Q: What does rVV10 give for sylvanite (AgAuTe₄)?
A: The G_iso is 18.4 GPa, the isotropic Young's modulus is 47.0 GPa, the Poisson's ratio of a randomly oriented polycrystal is 0.275, the second-order elastic constant C11 is 58.0 GPa, the second-order elastic constant C12 is 27.7 GPa and the second-order elastic constant C13 is 23.6 GPa.

Task: estimate the MACE-MPA-0 (a learned potential that was trained on PBE), at its own relaxed structure and not DFT's result for monoclinic mercury(I) sulfate (Hg₂SO₄) (P2/c).
Answer: V/N 18.2 Å³ per atom
Experiment gives it a volume of 16.59 Å³/atom (295 K, diffraction).

Task: estimate the HSEsol result for tetragonal Sr₃Cu₂Sc₂O₅S₂ (I4/mmm).
Answer: calculated bandgap energy 3.16 eV
Measurements on it find an optical gap of 3.1 eV (polycrystal, direct, bulk sample).

Q: What does r²SCAN give for orthorhombic bismuth tantalate (BiTaO₄) (Pnna)?
A: The electronic dielectric constant is 5.33.

Task: estimate the MS2 result for B2 ScAl (Pm-3m).
Answer: V/N 18.8 Å³ per atom

Q: What does PET-OMATPES (a learned potential that was trained on r2SCAN), at its own relaxed structure and not DFT's give for C40 niobium disilicide?
A: The formation energy per atom is -0.52 eV/atom.
In experiments on NbSi2 (P6222), the formation enthalpy is -138 kJ/mol (298 K).

Task: estimate the BLYP result for c-boron nitride.
Answer: formation energy per atom -1.09 eV/atom
In the lab, it shows a formation enthalpy of -266.9 kJ/mol (powder, 298.15 K, fluorine bomb calorimetry).

Task: estimate the r2SCAN0 result for alpha-iron tetraphosphide.
Answer: calculated bandgap energy 2.83 eV
Measurements on it find a band gap of 0.32 eV (monoclinic, 300 K, thermal gap, twice the resistivity activation energy, resistivity vs temperature).